Calculated properties

When tetragonal MoGeSi in P4/nmm is calculated with r2SCAN, the reflectance (450 nm) is 51 %, the reflectance (550 nm) is 48 %, the reflectance (633 nm) is 45 % and the reflectance (650 nm) is 45 %.
When monoclinic FeSbTe in P21/c is calculated with r2SCAN, the electrons per atom (filled shells, Te 5s) is 1.8, the band centre from the Fermi level (filled shells, Te 5s) is -12.23 eV, the electrons per atom (filled shells, Te 5p) is 4.2 and the band centre from the Fermi level (filled shells, Te 5p) is -4.03 eV.
When orthorhombic BeHfTe in Cmcm is calculated with r2SCAN+rVV10, the volume is 20 Å³/atom.
When tetragonal Sr2Ni3CuGe4 in P-4m2 is calculated with r2SCAN, the mean Bader charge (Sr) is 1.36 e, the mean Bader charge (Ni) is -0.39 e, the mean Bader charge (Cu) is -0.17 e and the mean Bader charge (Ge) is -0.34 e.
We ran r2SCAN+rVV10 on cubic Pd3TiSe4 in P-43m and found that its colour CIELAB (L*) is 55, its colour CIELAB (a*) is 36, its colour CIELAB (b*) is -4 and its colour CIELAB (C*) is 36.
When Sr4SiP4 in P-43n is calculated with HSE06, the calculated band gap is 2.0 eV.
When orthorhombic W2Mo in Fmmm is calculated with r2SCAN, the bulk modulus is 304 GPa.
When monoclinic Sc3Ag4Al2 in C2/m is calculated with r2SCAN, the absorption of a small sphere in water (400 to 700 nm) is 26 μm²/μm³ and the absorption of a small sphere in water (700 to 1350 nm) is 5.9 μm²/μm³.
When trigonal AcAgCr2O8 in P-3m1 is calculated with r2SCAN, the distance to the next valence band is 0.00 eV.
We ran r2SCAN+U on Ba2Cu2VF12 in P-1 and found that its energy above hull is 7 meV/atom and its density is 4.94 g/cm³.
When B1 lithium bromide is calculated with GW (G0W0@r2SCAN), the calculated least direct gap is 7.76 eV, the quasiparticle weight at valence top is 0.82, the quasiparticle weight at conduction bottom is 0.85, the calculated band gap with spin-orbit coupling is 7.59 eV and the calculated least direct gap with spin-orbit coupling is 7.59 eV. Measurements on it find a band gap of 7.6 eV and a band gap of 7.95 eV (NaCl structure).
We ran r2SCAN+U on trigonal MnTiWO6 in P-31c and found that its gap slope with pressure is -51.7 meV/GPa, its calculated gap slope with log volume is 6.28 eV, its calculated least direct gap slope with log volume is 6.28 eV, its log moment slope with log volume is 0.13 and its hydrostatic bulk modulus is 121 GPa.
We ran r2SCAN on cubic YFe4As12 in Im-3 and found that its band centre from the Fermi level (filled shells, As 4p) is -3.44 eV.
When tetragonal SrCu2Zn9 in I41/amd is calculated with r2SCAN, the volume is 15 Å³/atom.
When hexagonal Ba3Sr3In2Ga in P-62m is calculated with r2SCAN, the field gradient Vzz (Ba) is -1.96 ×10²¹ V/m², the field gradient's asymmetry (Ba) is 0.39, the quadrupole coupling size (Ba) is 11.2 MHz, the highest NQR line (Ba) is 5.74 MHz, the field gradient Vzz (Sr) is 5.22 ×10²¹ V/m² and the field gradient's asymmetry (Sr) is 0.02.
We ran HSE06 on rhombohedral RbNdSeS in R3m (remark: 4f levels left out) and found that its calculated least direct gap is 3.37 eV.